[HSE] BaTiWO6 (space group P312): volume = 14.8 A^3/atom
[LAK] Co2C (space group Pnnm), -2.25% biaxial strain in the (001) plane, other dimensions held: electronic density of states near the Fermi level (within about 0.2 eV) = 0.871 states/eV per atom, total energy per atom referenced to zero strain = 18.06 meV atom⁻¹, half-trace of the in-plane stress tensor (compression negative) = -14.75 GPa
[SG4] YGaCO (space group R-3m): m_e* = 0.53 mₑ
[HSE] NiCuSb2 (space group P-3m1): E_f = -0.20 eV per atom
[r²SCAN] PtPd2 (space group I4/mmm): lattice parameter along the a axis = 2.771 Å, lattice parameter c = 11.78 Å, volumetric mass density = 14.99 g/cc, average nearest-neighbor distance ⟨d_NN⟩ = 2.769 Å
[BLYP] Ni5Tl (space group Cmmm): electronic density of states near the Fermi level (within about 0.2 eV) = 1.622 states/eV per atom, spin polarisation in the vicinity of the Fermi level = -63.35 %, maximum spin magnetic moment on a single atom = 0.437 μ_B
[r2SCAN+D3(BJ)-ATM] ordered In0.5GaAl0.5O3 (space group R-3), +1.5% biaxial strain in the (0001) plane: lowest q = 0 optical phonon frequency ν_opt (minus sign if imaginary) = 117.6 cm-1, mean clamped-ion dielectric constant = 3.797, isotropically averaged refractive index n(λ → ∞) = 1.948, extraordinary minus ordinary refractive index = -0.170
[PET-MAD-S 1.6 (machine-learned potential)] BaMgOPo (space group P63mc): lowest q = 0 optical phonon frequency ν_opt (minus sign if imaginary) = 41.16 cm-1
[r²SCAN] B2AsSb (space group P-4m2): lattice parameter along the a axis = 3.549 Å, lattice parameter c = 5.044 Å, volumetric mass density = 5.706 g/cc, average nearest-neighbor distance ⟨d_NN⟩ = 2.149 Å
[LAK] Ti3MoN4 (space group P-6m2), on the lattice of W3MoN4: electronic density of states near the Fermi level (within about 0.2 eV) = 0.601 states/eV per atom
[PET-OMAD-S (machine-learned potential)] half-Heusler ZrIrAs: volume = 19.0 A^3/atom
[GGA-PBEsol] ordered W2.5Mo0.5Al (space group P-4m2): volume = 15.1 A^3/atom
[optPBE-vdW] ordered Hg0.5Cd0.5Se0.25Te0.75 (space group Fmm2): lowest q = 0 optical phonon frequency ν_opt (minus sign if imaginary) = 17.14 cm-1
[HSE] LuMoO4Br (space group P-1), -1.6% uniaxial strain along [001]: lowest q = 0 optical phonon frequency ν_opt (minus sign if imaginary) = 46.94 cm-1
[HSE] Heusler FeCo2Ga, -0.75% uniaxial strain along [111]: electronic density of states near the Fermi level (within about 0.2 eV) = 0.656 states/eV per atom, spin polarisation in the vicinity of the Fermi level = -63.58 %, maximum spin magnetic moment on a single atom = 3.252 μ_B, total energy per atom referenced to zero strain = 0.665 meV atom⁻¹, σ (uniaxial, tension positive) = -2.040 GPa
[GGA-PBEsol] BaMg2As2 (space group I4/mmm) (remark: doubtful): κ_L along the c axis at 300 K = 1.468 W/m·K
[GGA-PBEsol] Ti2CuAg3 (space group P-6m2), -1.5% biaxial strain in the (11-20) plane (remark: without LO-TO splitting): maximum zone-center phonon frequency (no LO-TO splitting) = 249 cm-1
[PET-OMat-S (machine-learned potential)] ordered Mg0.25Cd0.75S (space group P3m1): lowest q = 0 optical phonon frequency ν_opt (minus sign if imaginary) = 37.08 cm-1
[PET-OMat-S (machine-learned potential)] In3Au4Sn (space group Im-3m) (remark: without LO-TO splitting): maximum zone-center phonon frequency (no LO-TO splitting) = 106 cm-1
[r²SCAN] LiVTe2 (space group P63/mmc): lowest q = 0 optical phonon frequency ν_opt (minus sign if imaginary) = 35.95 cm-1
[GGA-PBEsol] MgCuInSn (space group P3m1): E_f = -0.06 eV per atom
[PET-OMat-S (machine-learned potential)] ordered Sc0.5In0.5N (space group C2/m), -1.2% uniaxial strain along [001]: total energy per atom referenced to zero strain = 1.410 meV atom⁻¹, σ (uniaxial, tension positive) = -3.079 GPa
[mBEEF] β-cristobalite SiO2 (space group I-42d): volume = 15.2 A^3/atom; vs observed: SiO2 (P3121): volume 12.58 Å³/atom (diffraction)
[PET-OMat-S (machine-learned potential)] YTl2InCl6 (space group R3): E_f = -1.70 eV per atom